DFT results

DFT (r2SCAN) predicts that Cs2HgFBr3 in Immm has an electron effective mass m* of 0.53 m0.
MACE-MPA-0 (machine-learned potential) gives TaRhAl in Imma, orthorhombic a G$_{VRH}$ of 94.70 GPa, a Hill-averaged Young's modulus of 249.1 GPa, a Poisson's ratio from the Hill-averaged bulk and shear moduli of 0.315, a longitudinal sound velocity v$_{l}$ (polycrystalline) of 5.598 km/s, an aggregate shear-wave velocity V$_{S}$ of 2.909 km/s and a Debye temperature Θ$_{D}$ from the average sound velocity of 389.8 K.
DFT (r2SCAN) gives KCaIrH$_{6}$ in F-43m, cubic an electron effective mass m* of 0.59 m0.
DFT (r2SCAN) gives MnHgCl$_{2}$ in C2/m, monoclinic (+1.6% biaxial strain in the (010) plane) a magnetic moment of 0.00 μB per atom.
hybrid DFT (HSE06) gives Cs$_{6}$H$_{4}$IBr in C2/m, monoclinic a computed VBM–CBM gap of 3.69 eV.
PET-OMat-S (machine-learned potential) gives AlNi$_{4}$Sb in F-43m, cubic a longitudinal sound velocity v$_{l}$ (polycrystalline) of 4.876 km/s, an aggregate shear-wave velocity V$_{S}$ of 2.030 km/s and a Debye temperature Θ$_{D}$ from the average sound velocity of 289.1 K.
DFT (r2SCAN) gives HfIrCu in Cmcm (-0.8% biaxial strain in the (010) plane) an a of 4.160 Å, a lattice parameter b of 9.172 Å, a c lattice constant of 5.018 Å, a volumetric mass density of 15.06 g/cm³, a nearest-neighbor distance averaged over all atoms of 2.602 Å and a shortest Ir–X distance (X in the first shell) of 2.594 Å.
DFT (r2SCAN) gives Ag$_{2}$CuSn in P4/mmm, tetragonal (on the lattice of Pd2CuSn) an electronic DOS in a window of about ±0.2 eV centered on the Fermi energy of 0.252 states/eV per atom, a ⟨v$_{F}$⟩ of 12.16 10⁵ m/s, an orientationally averaged unscreened plasma frequency of 8.446 eV, a basal-plane Drude plasma energy ħω_p of 8.356 eV, an intraband plasma frequency ω$_{p}$ (E ∥ c) of 8.622 eV and a (ρλ)_avg over directions of 8.969 10⁻¹⁶ Ω m².
r2SCAN0 gives rock-salt SrO in Fm-3m a computed direct band gap of 5.916 eV. As measured, it has a smallest direct gap of 5.79 eV (NaCl structure, 2 K, at X).
PBEsol+D3 gives HgCd$_{4}$STe$_{4}$ in R3m, rhombohedral (+1.6% biaxial strain in the (0001) plane, other dimensions held) (remark: doubtful: the gap is so narrow that the bands may be crossed or inverted) a computed VBM–CBM gap of 0.04 eV.
HSEsol predicts that LaIrNi in Imma has an electronic DOS in a window of about ±0.2 eV centered on the Fermi energy of 0.446 states/eV per atom.
hybrid DFT (HSE06) predicts that Pd$_{3}$Au in I4/mmm, tetragonal has a lowest zone-centre optic mode frequency (negative when imaginary) of 117.2 cm^-1.
MACE-MPA-0 (machine-learned potential) gives LaTiNi$_{2}$Ge$_{2}$ in P-3m1, trigonal (remark: without LO-TO splitting) a maximum zone-center phonon frequency (no LO-TO splitting) of 212 cm^-1.
MACE-MPA-0 (machine-learned potential) predicts that Sr$_{5}$CaGe$_{2}$O$_{2}$ in I4/mmm, tetragonal (remark: doubtful: the cell and its end members may not have kept one structure) has an E$_{mix}$ (ref. Ca$_{3}$GeO and Sr$_{3}$GeO, both Pm-3m) of 6.116 meV atom⁻¹.
HISS predicts that ZnScSe2 in P4/mmm (on the lattice of MgScSe2) has an electronic DOS in a window of about ±0.2 eV centered on the Fermi energy of 0.319 states/eV per atom and a ⟨v$_{F}$⟩ of 8.001 10⁵ m/s.
DFT (PBEsol) predicts that AgHg2InTe4 in I-42m has an elastic tensor component C$_{44}$ of 20.46 GPa, a highest zone-center phonon frequency of the computed cell of 160.8 cm^-1, a Poisson's ratio from the Hill-averaged bulk and shear moduli of 0.352, a longitudinal sound velocity v$_{l}$ (polycrystalline) of 2.987 km/s, an aggregate shear-wave velocity V$_{S}$ of 1.429 km/s and a Debye temperature Θ$_{D}$ from the average sound velocity of 148.0 K.
AM05 gives Mg$_{2}$ScTaO$_{6}$ in R3, rhombohedral (+1.5% biaxial strain in the (0001) plane, other dimensions held) a computed direct band gap of 4.444 eV.
r2SCAN+D3(BJ) gives gamma-H$_{4}$NBr in P4/nmm, tetragonal (-0.75% uniaxial strain along [100]) a volume per atom of 10.8 Å³/atom. Measurements on unstrained H4NBr (P4/nmm) find a volume of 11.70 Å³/atom (diffraction).
DFT (r2SCAN) gives Pb$_{2}$Fe$_{2}$OS$_{2}$F$_{2}$ in I4/mmm, tetragonal (on the lattice of Ba2Fe2OS2F2) (remark: without LO-TO splitting) a maximum zone-center phonon frequency (no LO-TO splitting) of 430 cm^-1.
PET-MAD-S 1.6 (machine-learned potential) gives ordered Ba$_{0.25}$Ca$_{0.75}$Se in P4/mmm, tetragonal (at 6 GPa) a volume per atom of 26.3 Å³/atom.
Stillinger-Weber (force field) predicts that CdZn5SSe5 in Cm (+1.2% shear strain between [001] and [010]) has an energy difference ΔE with respect to the unstrained lattice of 0.330 meV atom⁻¹ and a shear stress of 0.370 GPa.
DFT (PBEsol) predicts that Ba$_{2}$CaAl in P4/mmm, tetragonal has an elastic tensor component C$_{13}$ of 12.59 GPa, an elastic tensor component C$_{33}$ of 16.38 GPa, an elastic tensor component C$_{44}$ of 16.02 GPa, an orientationally averaged unscreened plasma frequency of 2.678 eV, a basal-plane Drude plasma energy ħω_p of 2.990 eV and an intraband plasma frequency ω$_{p}$ (E ∥ c) of 1.905 eV.
DFT (r2SCAN) predicts that Sc$_{2}$RuIn in P4/mmm, tetragonal (at 6 GPa) has a lowest zone-centre optic mode frequency (negative when imaginary) of 122.7 cm^-1.
DFT (LDA) gives ZrRhP in F-43m a volume per atom of 17.0 Å³/atom.